Calculated properties

crystal	space group	system	method	heat of formation [eV/atom]	experiment
As3C12F32N12Re	P1	-	r²SCAN	-1.33	-
Al5Hf2Ir5Os5Ti2Zr	I-4m2	-	r²SCAN	-0.91	-
chalcopyrite silver gallium telluride	-	-	r2SCAN+rVV10	-0.30	formation enthalpy = -140.2 kJ/mol
Al2I13Nb3Se	P1	-	r2SCAN+rVV10	-0.72	-
Co2CuTi	Fm-3m	-	r²SCAN	-0.09	-
Co8Ga7Ge5	P3m1	-	r²SCAN	-0.12	-
BrCu3FGa2La5Si3	R3m	-	r2SCAN+rVV10	-1.18	-
IrN32Si16Ta8	Amm2	-	r²SCAN	-1.07	-
Au2Cr3Ir2	P4/mmm	-	r²SCAN	-0.15	-
galena (PbS)	Fm-3m	-	vdW-DF3-opt2	-0.60	formation enthalpy = -24 kcal/mol (galena, 298 K)
AgCdMgRbSe4	P3m1	no spin	r²SCAN	-0.70	-
Al10CaNi8	P4/mmm	no spin	r²SCAN	-0.54	-
C2ClMoSc2	P63/mmc	-	r²SCAN	-0.98	-
ordered Mg0.2Cd0.8S	I-4	-	r2SCAN+rVV10	-0.96	-
La3Se4	I-43d	-	r²SCAN	-2.30	formation enthalpy = -1340 kJ/mol, or -1.984 eV/atom (298 K)
LaPd4Te2	P42/mnm	-	r²SCAN	-0.81	-
YI3	R-3	no spin	r2SCAN+rVV10	-1.62	YI3 (R-3): formation enthalpy = -615.2 kJ/mol, or -1.594 eV/atom (298 K, solution calorimetry in 4 N HX)
Ga2Ni3Zr	P63/mmc	-	r²SCAN	-0.54	-
AgBe4O7Sb	P63mc	-	r²SCAN	-2.29	-
In32S32Sn7Te	P1	-	HSEsol	-0.58	-
CsEuF4	Pnma	-	r²SCAN	-3.64	-
ordered CsSe1.5S0.5	P21/c	-	r2SCAN+rVV10	-0.83	-
NiPtSn2	P-3m1	-	r²SCAN	-0.43	-
La6Rh5	P-31m	-	r²SCAN	-0.76	-